Benchmark for CeIrSn (P-62m)

Lattice constant c: expt.: 4.076 Å | calculated: DFT (PBEsol) 4.034 Å
Band gap: expt.: 0 eV (a metal, no gap) | calculated: DFT (r2SCAN) 0.00 eV
Lattice constant a: expt.: 7.438 Å | calculated: DFT (PBEsol) 7.388 Å